DFT results

[r2SCAN] α-ZrI2, isolated sheet, number of layers: 1: calculated smallest direct gap = 0.650 eV; vs measured: bulk ZrI2 (α (β-MoTe2 type), P21/m): band gap 0.1 eV (approximate, electrical)
[EV93] ordered MoSe1.5Te0.5 (P2/m, #10), isolated sheet, number of layers: 1: calculated smallest direct gap = 1.442 eV; vs measured: MoSe1.5Te0.5 (alloy, P63/mmc): optical gap 1.42 eV (1 layer, photoluminescence peak)
[mTASK] BaAg2GeS4 (010) (I222, #23), film thickness 10.3 Å: calculated smallest direct gap = 2.600 eV
[SG4] FrRb2Br3 (10-10) (P-3m1, #164), film thickness 8.6 Å: calculated smallest direct gap = 3.053 eV
[HSE06] SrAlSiH (11-20) (P3m1, #156), film thickness 16.8 Å: calculated smallest direct gap = 1.516 eV
[r2SCAN] HgS (Pmn2_1, #31): calculated smallest direct gap = 1.003 eV; vs measured: HgS (hexagonal, P3121): band gap 2.0 eV (300 K)
[HISS] FrNa2AsS4 (I-42m), (100) surface, 10.8 Å film: calculated smallest direct gap = 3.770 eV
[BEEF-vdW] MgPtO3 (11-20) (R3c, #161), film thickness 10.3 Å (remark: doubtful: the gap is so narrow that the bands may be crossed or inverted): calculated smallest direct gap = 0.208 eV
[LDA] ordered Sn0.2Ge0.4Si0.4 (001) (C2/m, #12), 11.0 Å slab, dangling bonds saturated with H: calculated smallest direct gap = 0.650 eV
[HSE12] Cs2PtHgBr6 (100) (I4/mmm, #139), film thickness 11.7 Å: calculated smallest direct gap = 2.434 eV
[HSE06] PdTl2Cl6 (111) (Fm-3m, #225), film thickness 11.2 Å: calculated smallest direct gap = 2.467 eV
[HSE06] BaTeI (010) (Immm, #71), film thickness 6.5 Å: calculated smallest direct gap = 2.795 eV
[HSE06] MgZn2O3 (010) (Cc, #9), film thickness 14.5 Å: calculated smallest direct gap = 3.323 eV; vs measured: MgZn2O3 (alloy, P63mc): band gap 3.99 eV (film, optical transmission)
[HSE06] Rb2HgGeSe4 (I-4), (100) surface, 7.7 Å film: calculated smallest direct gap = 2.326 eV
[HISS] NaGeP (10-10) (P6_3mc, #186), film thickness 12.5 Å: calculated smallest direct gap = 1.285 eV
[HSE06] Cu2CdSiS2Te2 (Fmm2): calculated smallest direct gap = 1.297 eV
[HSE12s+SOC] LaTlSeTe (11-20) (R3m, #160), film thickness 11.2 Å: calculated smallest direct gap = 1.770 eV
[HSE12] BiNbO4 (I41/a): calculated smallest direct gap = 4.730 eV; vs measured: BiNbO4 (P-1): band gap 3.36 eV (powder, diffuse reflectance)
[HSE06] CuNiSbS3 (010) (P2_12_12_1, #19), film thickness 11.1 Å: calculated smallest direct gap = 1.302 eV
[HSE06+D3] La2PbI2 (R-3m): calculated smallest direct gap = 0.825 eV
[HISS+SOC] Cd2ZnTe3 (100) (C2, #5), film thickness 20.2 Å: calculated smallest direct gap = 2.014 eV
[HSE06] Rb3BAs2 (110) (C2/c, #15), film thickness 19.5 Å: calculated smallest direct gap = 1.823 eV
[r2SCAN+rVV10] ordered K2Mg0.5Cd0.5Sn (11-20) (P-6m2, #187), film thickness 5.2 Å: calculated smallest direct gap = 0.449 eV
[mBEEF] CoPTe (P21/c), (010) surface, 5.8 Å film: calculated smallest direct gap = 0.559 eV